Computed values

SnGe3Si2N8 (Pm), +4.5% shear strain between [001] and [010] by GGA-PBE -> mean electron effective mass 0.32 m_e
CdZn3S4 (P3m1), +1.5% biaxial strain in the (10-10) plane, other dimensions held by GGA-PBE -> calculated band gap 1.38 eV; vs measured: Cd0.25Zn0.75S (alloy, P63mc): band gap = 3.2 eV (film, optical absorption)
ScCoTeSe (P3m1) by PET-OMat-S (machine-learned potential) -> formation energy -0.76 eV/atom
lithium indium oxide (LiInO2) (R-3m) by DFT-LDA -> formation energy -2.05 eV/atom
wurtzite gallium nitride (P6_3mc), [1-100] axis strained by +2.4%, remaining dimensions unchanged by GW (G0W0 from PBEsol) -> calculated smallest direct gap 2.827 eV; vs measured: unstrained GaN (wurtzite, P63mc): band gap = 3.4 eV (at Γ)
Sc2GaAlO6 (P-6m2) by GGA-PBE -> hole mass (harmonic mean over directions) 1.163 m_e
AlMo (Cmmm), on the lattice of TiMo by GGA-PBEsol -> mean Fermi velocity 5.117 10⁵ m/s
WCoCu (P3_112) by MACE-MPA-0 (machine-learned potential) -> volume 12.8 Å³/atom
CrCo2NiB4 (Pm) by GGA-PBEsol -> volume 7.8 Å³/atom
MgSnGe2O7 (C2) by vdW-DF-C09 -> formation energy -1.92 eV/atom
CoNiSi4 (P4/mmm), biaxial ε∥ = +1%, (001) plane by PET-MAD-S 1.6 (machine-learned potential) -> energy relative to the unstrained cell 1.827 meV/atom, mean in-plane stress, positive in tension 2.301 GPa
cubic boron nitride by GFN1-xTB (tight binding) -> bulk modulus 390 GPa; vs measured: bulk modulus = 400 GPa (cubic)
HfSTe, free-standing 2D crystal by RPBE (remark: doubtful) -> electron affinity 4.57 eV
dhcp palladium by r²SCAN -> density of states within about 0.2 eV of the Fermi level 2.150 states/eV per atom, mean Fermi velocity 2.305 10⁵ m/s
La2VMoN4 (P-6m2), +3% biaxial strain in the (0001) plane by GGA-PBEsol -> strain normal to the (0001) plane -2.536 %
V7Os6C8 (P6/m) by GGA-PBE -> formation energy 0.25 eV/atom